DFT results

r2SCAN gives Ni12Ga3Sn (space group P4/mmm) a formation enthalpy of -0.23 eV atom⁻¹. PBE predicts that BaCdO2 (space group Pnma) has a volume per atom of 17.4 Å³ per atom. In experiments on it, the volume is 16.86 Å³/atom (diffraction). r2SCAN gives BIBO (BiB3O6) a mass density of 4.93 g/cc and a cohesive energy (E_coh) of 6.09 eV atom⁻¹. Experimentally, BiB3O6 (C2) has a density of 5.033 g/cm³ (α, single crystal). r²SCAN+rVV10 gives RbZn4P3 (space group P4/mmm) a net magnetization of 0.00 Bohr magnetons per atom. r²SCAN+rVV10 predicts that LuBiO3 (space group Ccc2) has a net magnetization of 0.00 Bohr magnetons per atom. r2SCAN predicts that SiHS (space group R3) has a volume per atom of 22.1 Å³ per atom. PBE gives CsFeS2 (space group I-42d) a calculated energy gap of 0.60 eV. r²SCANh predicts that NaYCl4 (space group I41/a) has a net magnetization of 0.00 Bohr magnetons per atom. r²SCAN+rVV10 gives Sr2ScSbO6 (space group P21/c) a net magnetization of 0.00 Bohr magnetons per atom. r²SCAN+U fit to orders, Monte Carlo gives Fe3O4 (space group I41/amd) (transition: Curie) a T_C from J_ij fitted to energies of spin configurations of 313 K. In experiments on Fe3O4 (Fd-3m), the Curie temperature is 860 K (ferrimagnet). PBE predicts that Cs2SiTe3 (space group C2/m) has a mass density of 3.76 g/cc, a signed distance to the hull of all other phases (positive above) of 57 meV atom⁻¹ and a cohesive energy (E_coh) of 2.86 eV atom⁻¹. r²SCAN+rVV10 gives HgO (space group R-3) a mass density of 9.61 g/cc, a signed distance to the hull of all other phases (positive above) of 76 meV atom⁻¹ and a cohesive energy (E_coh) of 2.17 eV atom⁻¹. Experimentally, HgO (Pnma) has a density of 11.29 g/cm³ (specific gravity). Experimentally, HgO (rhombic, Pnma) has a cohesive energy of 2.0619 eV per atom (0 K). r²SCAN+U linear response predicts that FeO (space group P42/mmc) (transition: Néel) has a T_N^MFA (linear response) of 239 K and a linear-response Curie–Weiss temperature Θ_CW of -365 K. As measured, FeO (fcc Fe sublattice, Fm-3m) has a Curie-Weiss temperature of -570 K. r2SCAN predicts that Ti2Al5Si (space group P4/mmm) has a volume per atom of 15.2 Å³ per atom. r²SCAN+rVV10 with independent particles and HSE06's gap, at long wavelengths gives ZrNCl (space group R-3m) (gap: HSE06, wavelength: 589, thickness: 500) an index of refraction n(λ → ∞) at the independent-particle level of 2.31 and a static birefringence Δn (IPA) of 0.117. HSE06 predicts that K2CuGaP2 (space group P42/m) has a calculated energy gap of 1.90 eV.